Calculations on cubic boron arsenide [F-43m] with SCAN yield a TO phonon wavenumber at the Brillouin zone centre of 702 cm⁻¹. When it is measured, the zone-centre TO phonon is 695 cm⁻¹ (zinc blende, Raman scattering).

With r2SCAN+D4, we obtain for honeycomb lithium iridate (remark: without LO-TO splitting) a maximum zone-center phonon frequency (no LO-TO splitting) of 631 cm⁻¹. Experiment gives Li2IrO3 (C2/m) a highest zone-centre phonon of 640 cm⁻¹ (powder, micro-Raman).

Calculations on vacancy-ordered double perovskite rubidium hexabromotellurate (geometry: r2SCAN-rVV10) with PBE0 yield a calculated minimum direct energy gap of 3.39 eV.

With optB88-vdW, we obtain for K2Hg3Sn2S8 [Aea2] a calculated electronic band gap of 1.08 eV. In the lab, K2Hg3Sn2S8 (Aea2) shows a band gap of 2.39 eV (α, orthorhombic).

Calculations on ruthenium(IV) oxide (RuO2) [Pa-3] with PBE+D3 yield a stiffness matrix element C33 of 475 GPa, a stiffness matrix element C44 of 165 GPa and a stiffness matrix element C66 of 165 GPa. Experimentally, RuO2 (Pa-3) has a C44 of 144 GPa (cubic Pa-3, Brillouin scattering).

Calculations on C15 ZrCo2 with BEEF-vdW yield a volume per atom of 14.0 Å³/atom. Experiment gives it a volume of 13.89 Å³/atom (diffraction).

Calculations on rock-salt PbTe [Fm-3m] with rVV10 yield a P-wave velocity of 3.07 km/s, a transverse sound speed c_T of 1.76 km/s and a Debye temperature (Θ_D) of 167 K. Measurements on PbTe (Fm-3m) find a longitudinal speed of sound of 2900 m/s (NaCl type), a transverse speed of sound of 1.61 km/s (rock-salt, ultrasonic) and a Debye temperature of 130 K (calorimetric).

Calculations on 7M weberite calcium pyrotantalate with DFT-r2SCAN yield a formation energy from the elements of -3.31 eV/atom.

Calculations on Ba3ThSe7 [Imm2] with AM05 yield a lattice parameter a of 5.790 Å, a cell length b of 12.430 Å and a cell length c of 9.478 Å.

With HSE06+D3, we obtain for trirutile-type magnesium tantalate a volume per atom of 11.2 Å³/atom. Measurements on MgTa2O6 (P42/mnm) find a volume of 11.38 Å³/atom (diffraction).

Calculations on iron aluminate (FeAl2O4) [Fd-3m] with rVV10 yield a formation energy from the elements of -2.57 eV/atom. Experiment gives it a formation enthalpy of -1985 kJ/mol.

With HSE06, corrected for spin-orbit coupling, we obtain for CrB-type HfPt a formation energy from the elements of -1.26 eV/atom. Experimentally, it has a formation enthalpy of -226 kJ/mol (experimental value quoted from Gachon et al.).

Calculations on Be3Mn4Si3O12S [P-43n] with PBE0 yield a volume per atom of 12.3 Å³/atom. In experiments on Be3Mn4Si3O12S (P-43n), the volume is 12.14 Å³/atom (diffraction).

Calculations on lawrencite (ferrous chloride) with DFT (LDA) yield a spin moment of iron of 3.37 μB. Experiment gives it an ordered moment of 4.4 μB (hexagonal, for Fe, neutron diffraction).

Calculations on sylvanite AgAuTe4 with r2SCAN+D3 (remark: without LO-TO splitting) yield a maximum zone-center phonon frequency (no LO-TO splitting) of 173 cm⁻¹. As measured, it has a highest zone-centre phonon of 158 cm⁻¹ (300 K, polarized Raman).

Calculations on ε-Cu3Sn [Cmcm] with r2SCANh yield a formation energy from the elements of 0.00 eV/atom. Experiment gives Cu3Sn (phase not stated) a formation enthalpy of -8 kcal/mol (298 K).

With DFT-HSE06, we obtain for NaCl-type cesium fluoride a lattice parameter a of 6.066 Å. Experiment gives it a = 6.008 Å.

With revTPSS, we obtain for rhenium monosilicide (ReSi) [P213] a volume per atom of 13.4 Å³/atom. Measurements on ReSi (P213) find a volume of 13.61 Å³/atom (diffraction).

With r2SCAN+D3, we obtain for C15 CsBi2 a formation energy from the elements of -0.38 eV/atom.

With RPBE, we obtain for L10 iron platinum a lattice parameter a of 2.754 Å and a cell length c of 3.792 Å. In the lab, FePt (P4/mmm) shows a = 2.719, c = 3.722 Å (CuAu type (L1_0), primitive tetragonal cell, c/a = 1.369).

Calculations on Pb2NbO2(SeO3)2Cl [P21] (with r2SCAN cell and atomic positions) with QSGW with the vertex yield a calculated minimum direct energy gap of 4.87 eV.

With revPBE+D3, we obtain for PrRu4P12 [Im-3] (remark: 4f moments left out) a total magnetic moment per atom of 0.00 μB per atom.

Calculations on barium hexaferrite (BaFe12O19) with LAK yield a calculated minimum direct energy gap of 1.75 eV.

Calculations on LiCu3TiS4 [P-43m] with HSE06+D3 yield a formation energy from the elements of -0.93 eV/atom.

Calculations on manganese germanium diphosphide chalcopyrite with LAK (remark: in its own antiferromagnetic order) yield a total magnetic moment per atom of 0.00 μB per atom.

Calculations on gadolinium dicarbide (GdC2) [I4/mmm] with revPBE yield a spin moment of gadolinium of 6.82 μB.

Calculations on pyrochlore ytterbium titanate with MS2 yield a total magnetic moment per atom of 0.18 μB per atom.

Calculations on half-Heusler DyNiSb with DFT-PBEsol yield a lattice parameter a of 6.257 Å. In experiments on it, a = 6.298 Å (MgAgAs type (half-Heusler)).

Calculations on rutile titanium dioxide with revTPSS yield a compression modulus of 221 GPa. Experiment gives it a bulk modulus of 213.6 GPa (rutile, single crystal, 298 K, isothermal, ultrasonic).

Calculations on CuHg(SeO3)2 [P21/c] with B3LYP (remark: it relaxed far from the starting structure) yield a lattice parameter a of 7.520 Å, a cell length b of 11.878 Å, a cell length c of 8.098 Å and a unit-cell angle β of 98.23 deg.

With HSE06+D3, we obtain for BaV6O11 [P63/mmc] a total magnetic moment per atom of 0.56 μB per atom.

Calculations on Ca3Ga3TaSi2O14 [P321] with revPBE yield a formation energy from the elements of -2.50 eV/atom.